First-principles data

Task: estimate the HSE06 hybrid DFT result for La2GeCN4F2 (C2/m, monoclinic).
Answer: effective mass of electrons 0.76 mₑ

Q: What does r2SCAN meta-GGA give for CdGa2S4 (P-42m)?
A: The effective mass of electrons is 0.23 mₑ.
Experimentally, CdGa2S4 (I-4) has an electron mass of 0.19 m_e (single crystal, in the basal plane, 10 K, analysis of measured exciton spectra).

Q: What does GLLB-SC give for Li4NCl (R-3m, rhombohedral) (remark: doubtful)?
A: The effective mass of electrons is 0.49 mₑ.

Q: What does r2SCAN meta-GGA give for Cs2AuI (Fm-3m, cubic)?
A: The effective mass of electrons is 0.40 mₑ.

Q: What does DFT (PBEsol) give for Cs3RbCu2As2 (Pm, monoclinic)?
A: The effective mass of electrons is 0.40 mₑ.

Q: What does r2SCAN meta-GGA give for MgCdZnSe3 (P63mc, hexagonal)?
A: The effective mass of electrons is 0.14 mₑ.

Q: What does LDA+U give for NbVO5 (P21/m) (remark: doubtful)?
A: The effective mass of electrons is 1.17 mₑ.

Q: What does DFT (PBEsol) give for LiAlSn2O6 (R3, rhombohedral)?
A: The effective mass of electrons is 0.32 mₑ.

Q: What does r2SCAN meta-GGA give for Bi4Se3STe2 (Pm, monoclinic)?
A: The effective mass of electrons is 0.16 mₑ.

Task: estimate the r2SCAN meta-GGA result for Ca2Zn2O2SeTe (P3m1).
Answer: effective mass of electrons 0.23 mₑ

Task: estimate the DFT (PBEsol) result for NaLiSn2I6 (R3, rhombohedral).
Answer: effective mass of electrons 0.52 mₑ

Task: estimate the r2SCAN+SOC result for BaSrBiI (R3m).
Answer: effective mass of electrons 0.39 mₑ

Task: estimate the r2SCAN meta-GGA result for Li2BiSbTe4 (P2/m, monoclinic).
Answer: effective mass of electrons 0.19 mₑ

Q: What does BLYP give for Cs2CaCd2S4 (C2/m, monoclinic)?
A: The effective mass of electrons is 0.29 mₑ.

Task: estimate the r2SCAN meta-GGA result for Au2CdI4 (I-42m).
Answer: effective mass of electrons 0.19 mₑ

Task: estimate the r2SCAN meta-GGA result for BSiAsN4 (R3) (remark: doubtful).
Answer: effective mass of electrons 0.67 mₑ

Q: What does MS-PBEl give for La2NbAsO8 (I-4m2, tetragonal)?
A: The effective mass of electrons is 0.99 mₑ.

Q: What does r2SCAN meta-GGA give for AlGa3GeO8 (Cm)?
A: The effective mass of electrons is 0.32 mₑ.

Q: What does TASK give for C3S (P-43m, cubic)?
A: The effective mass of electrons is 0.53 mₑ.

Task: estimate the mTASK result for LiScRhP (F-43m).
Answer: effective mass of electrons 0.43 mₑ

Task: estimate the DFT (PBEsol) result for Na2ZnSiS2Se2 (Fmm2).
Answer: effective mass of electrons 0.22 mₑ

Task: estimate the DFT (PBEsol) result for K2CdTiO4 (I-4).
Answer: effective mass of electrons 0.67 mₑ

Task: estimate the DFT (PBEsol) result for Mg4Zn4S5Se3 (P3m1, trigonal).
Answer: effective mass of electrons 0.19 mₑ

Q: What does AM05 give for AgBS2 (I-42d, tetragonal)?
A: The effective mass of electrons is 0.37 mₑ.

Task: estimate the DFT (PBEsol) result for ZrSi5N8 (R-3m, rhombohedral).
Answer: effective mass of electrons 0.47 mₑ

Q: What does DFT (PBEsol) give for KBa2PO (P4/mmm)?
A: The effective mass of electrons is 0.17 mₑ.

Task: estimate the HISS result for RbKTl2Cu4Te4 (C2/m, monoclinic) (remark: doubtful).
Answer: effective mass of electrons 0.38 mₑ

Task: estimate the DFT-LDA result for BeCdSi2P4 (I-4, tetragonal).
Answer: effective mass of electrons 0.34 mₑ

Q: What does DFT (PBEsol) give for RbAg2H3 (Immm)?
A: The effective mass of electrons is 0.15 mₑ.

Q: What does DFT (PBEsol) give for K2MgZnAu2Se4 (C222, orthorhombic)?
A: The effective mass of electrons is 0.37 mₑ.

Q: What does HSE06+D3(BJ) give for Zr2PtS3Se3 (P3m1, trigonal)?
A: The effective mass of electrons is 0.53 mₑ.

Task: estimate the r2SCAN+D4 result for zinc silicon nitride (R3m, rhombohedral).
Answer: effective mass of electrons 0.26 mₑ